Computed values

Task: estimate the PBEsol result for Sn$_5$SiGe$_2$ (#8).
Answer: volume 29.6 Å³ per atom

Task: estimate the vdW-DF-cx result for Zn$_3$SSe$_2$ (#157).
Answer: volume 22.2 Å³ per atom

Q: What does PET-OMAD-S+D3(BJ) (machine-learned potential) give for CdBr$_2$ (#156)?
A: The volume is 26.8 Å³ per atom.

Task: estimate the mBEEF result for La$_2$ScGe$_2$ (#71).
Answer: volume 26.2 Å³ per atom

Q: What does r2SCAN give for YInGa2N4 (I-4) (-2.4% biaxial strain in the (001) plane)?
A: The volume is 13.7 Å³ per atom.

Q: What does r2SCAN give for MgGeAsP (#24)?
A: The volume is 23.3 Å³ per atom.

Task: estimate the PET-OMAD-S (machine-learned potential) result for Ba$_3$GaO (#221).
Answer: volume 31.1 Å³ per atom

Task: estimate the PBEsol result for IrRh$_3$ (#139).
Answer: volume 13.6 Å³ per atom

Task: estimate the r2SCAN result for PrIrPt (#74).
Answer: volume 18.9 Å³ per atom

Q: What does r2SCAN+rVV10 give for Ta2V2WCr (P4mm)?
A: The volume is 14.9 Å³ per atom.

Task: estimate the r2SCAN+rVV10 result for vulcanite CuTe (+1.5% biaxial strain in the (001) plane).
Answer: volume 23.1 Å³ per atom
Measurements on unstrained CuTe (Pmmn) find a volume of 21.37 Å³/atom (diffraction).

Q: What does MACE-MPA-0 (machine-learned potential) give for Cd$_3$ZnSe$_3$Te (#8)?
A: The volume is 30.1 Å³ per atom.